CsThPa2O3N3 in C2/m
functional: HSE06
calculated least direct gap: 2.76 eV

monoclinic ordered Sn0.1Si0.9 in P21, #4
functional: HSE06
calculated least direct gap: 1.52 eV
calculated band gap with spin-orbit coupling: 0.93 eV

orthorhombic perovskite ZrBaS3
functional: HSE06
calculated least direct gap: 1.57 eV
calculated band gap with spin-orbit coupling: 1.56 eV
measured: band gap 1.73 eV (perovskite, direct, UV-Vis and photoluminescence), band gap 1.96 eV (orthorhombic perovskite, single crystal, 80 K, photoluminescence)

trigonal Be2CaAs2 in P-3m1, #164
functional: r²SCANh
calculated least direct gap: 2.24 eV
calculated band gap with spin-orbit coupling: 1.30 eV
density: 3.92 g/cm³
energy above competing phases: -106 meV/atom

orthorhombic CuYBaTe3 in Cmcm, #63
functional: HSE06
calculated least direct gap: 1.53 eV
calculated band gap with spin-orbit coupling: 0.95 eV

SnPBr in I41/a
functional: HSE06
calculated least direct gap: 1.64 eV

monoclinic BiAsO3 in P2/c, #13
functional: r²SCANh
calculated least direct gap: 3.94 eV
calculated band gap with spin-orbit coupling: 3.76 eV
density: 6.26 g/cm³
energy above competing phases: 83 meV/atom

monoclinic YGdSiO5 in P21/c, #14
functional: HSE06
calculated least direct gap: 6.64 eV
density: 5.78 g/cm³
energy above competing phases: 15 meV/atom

rhombohedral GaFeLa2O6 in R32, #155
functional: HSE06
calculated least direct gap: 4.00 eV
density: 6.96 g/cm³
energy above competing phases: 18 meV/atom

AlBN2 in Pna21
functional: HSE06
calculated least direct gap: 6.55 eV

orthorhombic Zn2NCl in Pna21, #33
functional: HSE06
calculated least direct gap: 3.54 eV
measured: band gap 3.21 eV

orthorhombic W3Be2P4N12 in Cmcm, #63
functional: HSE06
calculated least direct gap: 3.18 eV
calculated band gap with spin-orbit coupling: 3.04 eV

trigonal BiSbO7Se in P-3, #147
functional: HSE06
calculated least direct gap: 4.06 eV
calculated band gap with spin-orbit coupling: 3.74 eV

tetragonal TaMnSr2O6 in I4/m, #87
functional: HSE06
calculated least direct gap: 2.85 eV

orthorhombic SrBa2Ge2Si2Se in Ima2, #46
functional: HSE06
calculated least direct gap: 1.04 eV
calculated band gap with spin-orbit coupling: 1.04 eV

orthorhombic ThZnN2 in Pnma, #62
functional: r2SCAN
calculated least direct gap: 1.32 eV

Be2AlSbTe2 in Cmc21
functional: HSE06
calculated least direct gap: 2.48 eV
calculated band gap with spin-orbit coupling: 1.90 eV

tetragonal ordered Mg0.5Cd0.5Te in I-42d, #122
functional: HSEsol
calculated least direct gap: 2.38 eV
calculated band gap with spin-orbit coupling: 2.09 eV
density: 4.85 g/cm³
energy above competing phases: 3 meV/atom

tetragonal SrLi4K2Ge8Si16P24 in P4/m, #83
functional: r2SCAN
calculated least direct gap: 1.47 eV

Te24O49 in P1
functional: HSE06
calculated least direct gap: 4.03 eV

triclinic Hf3TiGe7TcF32 in P1, #1
functional: HSE06
calculated least direct gap: 3.24 eV

trigonal Hf2ULi6N6 in P-31m, #162
functional: HSE06
calculated least direct gap: 1.11 eV

monoclinic HfCa3Si2O9 in P21/c, #14
functional: HSE06
calculated least direct gap: 6.57 eV

tetragonal Zr3O4S2 in I4/mmm, #139
functional: HSE06
calculated least direct gap: 2.47 eV
calculated band gap with spin-orbit coupling: 2.39 eV
density: 5.86 g/cm³
energy above competing phases: 36 meV/atom